{"formula": "V2B2C", "sg": "R-3m", "xc": "r2SCAN", "formation energy [eV per atom]": -0.64}
{"formula": "orthorhombic TaW2", "sg": "Cmcm", "xc": "r2SCAN", "formation energy [eV per atom]": -0.09}
{"formula": "monoclinic Ba3FeO8Si2", "sg": "C2/m", "xc": "r2SCAN", "formation energy [eV per atom]": -2.95}
{"formula": "tetragonal Te5Th4", "sg": "I4/m", "xc": "r2SCAN", "formation energy [eV per atom]": -1.31}
{"formula": "rhombohedral Ac3BiSe3", "sg": "R3c", "xc": "r2SCAN", "formation energy [eV per atom]": -2.04}
{"formula": "monoclinic IrO6Y2", "sg": "P21/c", "xc": "r2SCAN", "formation energy [eV per atom]": -2.47}
{"formula": "tetragonal Ag2MgSe4Si", "sg": "I-42m", "xc": "r²SCAN+rVV10", "formation energy [eV per atom]": -0.57}
{"formula": "tetragonal O8SnTi3", "sg": "P-4m2", "xc": "r2SCAN", "formation energy [eV per atom]": -2.92}
{"formula": "tetragonal AgHfSbSe4", "sg": "P4122", "xc": "HSE06", "formation energy [eV per atom]": -0.80}
{"formula": "orthorhombic GeLi2Se3", "sg": "Cmc21", "xc": "r2SCAN", "formation energy [eV per atom]": -0.89}
{"formula": "tetragonal AgCuGaInS4", "sg": "I-4", "xc": "r²SCAN+rVV10", "formation energy [eV per atom]": -0.63}
{"formula": "orthorhombic OsPt2", "sg": "Immm", "xc": "r2SCAN", "formation energy [eV per atom]": 0.16}
{"formula": "tetragonal Bi2Cs2InZn", "sg": "P-4m2", "xc": "r²SCAN+rVV10", "formation energy [eV per atom]": -0.39}
{"formula": "tetragonal NbNi12Ta3", "sg": "P4/mmm", "xc": "r2SCAN", "formation energy [eV per atom]": -0.32}
{"formula": "orthorhombic AsCu3Se3W", "sg": "Cmm2", "case": "no spin", "xc": "r2SCAN", "formation energy [eV per atom]": -0.25}
{"formula": "arsenolite (As4O6)", "sg": "Fd-3m", "xc": "r²SCAN+rVV10", "formation energy [eV per atom]": -1.29, "observed": "formation enthalpy -1314 kJ/mol (octahedral, 298 K)"}
{"formula": "V2Ni7", "sg": "C2/m", "xc": "r2SCAN", "formation energy [eV per atom]": -0.18}
{"formula": "ZrTiAl6", "sg": "P4/mmm", "xc": "r2SCAN", "formation energy [eV per atom]": -0.46}
{"formula": "Al2CTe", "sg": "I-42d", "xc": "r²SCAN+rVV10", "formation energy [eV per atom]": -0.26}
{"formula": "rhombohedral As3BiCa4Sr12Te10", "sg": "R-3m", "xc": "r²SCAN+rVV10", "formation energy [eV per atom]": -1.79}
{"formula": "PtGe2O6", "sg": "Pbcn", "xc": "r2SCAN", "formation energy [eV per atom]": -1.38}
{"formula": "monoclinic Lu2Te3", "sg": "C2/m", "xc": "r²SCAN+D4", "formation energy [eV per atom]": -1.51}
{"formula": "η2-CuAl", "sg": "C2/m", "xc": "r2SCAN", "formation energy [eV per atom]": -0.24, "observed": "formation enthalpy -9.5 kcal/mol (298 K)"}
{"formula": "hexagonal CKLaO4", "sg": "P-6m2", "xc": "PBEsol", "formation energy [eV per atom]": -2.38}
{"formula": "Sc3C2", "sg": "P2/m", "xc": "r2SCAN", "formation energy [eV per atom]": -0.56}
{"formula": "Ca2Ti3Ge4", "sg": "P21/c", "xc": "r2SCAN", "formation energy [eV per atom]": -0.68}
{"formula": "orthorhombic OTi", "sg": "Pmmn", "xc": "r2SCAN", "formation energy [eV per atom]": -2.75, "observed": "OTi (phase not stated): formation enthalpy -542.7 kJ/mol (298.15 K)"}
{"formula": "GeOsSe", "sg": "Pca21", "xc": "r²SCAN+rVV10", "formation energy [eV per atom]": 0.13}
{"formula": "rhombohedral N12Th3W4", "sg": "R3", "xc": "r2SCAN", "formation energy [eV per atom]": -1.05}
{"formula": "orthorhombic HfO7Ta2", "sg": "Pnma", "xc": "r2SCAN", "formation energy [eV per atom]": -3.29}
{"formula": "tetragonal AsCl5Ni2Sr6", "sg": "I4/mmm", "xc": "r²SCAN+rVV10", "formation energy [eV per atom]": -1.47}
{"formula": "monoclinic O4SrW", "sg": "P21/c", "xc": "r²SCAN+rVV10", "formation energy [eV per atom]": -2.85, "observed": "O4SrW (I41/a): formation enthalpy -1639 kJ/mol, or -2.832 eV/atom (298 K, Barin's thermochemical tables)"}